Simulation summary

FeMnNb4Ta4 (Cmmm), +2.4% uniaxial strain along [010] | WC | calculated electronic band gap: 0.00 eV
Ca2CuO3 (Immm), +2% biaxial strain in the (100) plane | r²SCAN | calculated electronic band gap: 0.00 eV; vs expt.: unstrained Ca2CuO3 (Immm): band gap 1.7 eV (electron spectroscopy)